According to HSE, monoclinic Li7TaAs4 (C2/c, monoclinic) has a calculated band gap of 2.14 eV.
At the HSE level, BaNiO3-type barium zirconium selenide (at 3 GPa) (remark: doubtful: the k-points may have missed a band edge, or a crossing of bands) shows a calculated band gap of 0.15 eV.
At the HSE03 level, cubic MgIn4P4O (P-43m, cubic) shows a calculated band gap of 0.00 eV.
According to LDA, rhombohedral stannous sulfide (SnS) (R3m, rhombohedral) has a calculated band gap of 0.00 eV. Experiment gives SnS (Pnma) a band gap of 1.1 eV.
According to r²SCAN, rhombohedral Ti4C3 (R3m, rhombohedral) has a calculated band gap of 0.00 eV.
According to LDA, Hf2Ti2AlN5 (Imm2) has a calculated band gap of 0.00 eV.
According to GGA-PBEsol, trigonal MgCd3O4 (P3m1, trigonal) (remark: doubtful: the gap is so narrow that the bands may be crossed or inverted) has a calculated band gap of 0.10 eV.
At the B3PW91 level, In2GaP2As (Imm2) shows a calculated band gap of 1.64 eV.
According to LDA, monoclinic Al8P3As5 (Pm, monoclinic) (-3.6% uniaxial strain along [001], other dimensions held) has a calculated band gap of 0.98 eV.
According to GW (G0W0@PBEsol), zinc-blende gallium mononitride has a calculated band gap of 2.92 eV. Measurements on it find a band gap of 3.3 eV (cubic).
At the revPBE level, tetragonal HfZr2Ti2N5 (I4/mmm, tetragonal) shows a calculated band gap of 0.00 eV.
According to B3LYP, trigonal La2YLuO6 (P3m1, trigonal) has a calculated band gap of 5.45 eV.
At the GGA-PBEsol level, orthorhombic Ta2Mo2Co11Ni (Amm2, orthorhombic) (-0.75% biaxial strain in the (001) plane) shows a calculated band gap of 0.00 eV.
At the HSE06@PBE level, tetragonal InAlSb2 (P-4m2, tetragonal) (at 2 GPa) shows a calculated band gap of 1.31 eV.
According to WC, tetragonal Y2Sc2InN5 (I4/mmm, tetragonal) (+1% biaxial strain in the (001) plane) has a calculated band gap of 0.30 eV.
At the r²SCAN level, AlH3 (R-3c) (+2% uniaxial strain along [0001], other dimensions held) shows a calculated band gap of 2.82 eV. In experiments on unstrained AlH3 (R-3c), the optical gap is 3.72 eV (powder, UV-vis diffuse reflectance absorption edge).
At the HSE06@PBE level, GeSiN2O (Cm) shows a calculated band gap of 4.93 eV.
At the GGA-PBEsol level, Ge3Si3N8 (Pm) (+1.5% biaxial strain in the (100) plane) shows a calculated band gap of 3.04 eV.
According to GGA-PBE, orthorhombic GeSi3 (Fmm2, orthorhombic) (-1.5% uniaxial strain along [001]) (remark: doubtful: so small a gap may close between the k-points) has a calculated band gap of 0.09 eV.
At the rSCAN level, trigonal hafnium(IV) telluride (HfTe2) (P-3m1, trigonal) shows a calculated band gap of 0.00 eV.
At the r²SCAN level, rhombohedral RhPt (R-3m, rhombohedral) (+2.4% shear strain between [1-100] and [11-20]) shows a calculated band gap of 0.00 eV.
According to SCAN, Ba2ZrSnS6 (P4/mmm) has a calculated band gap of 0.00 eV.
According to LDA, trigonal Ga2TaNbN4 (P3m1, trigonal) (P3m1 order with 20% unlike pairs) has a calculated band gap of 0.00 eV.
At the GGA-PBEsol level, rock-salt scandium(III) nitride (at 20 GPa) shows a calculated band gap of 0.00 eV. Experimentally, ScN (Fm-3m) at ambient pressure has a band gap of 0.9 eV.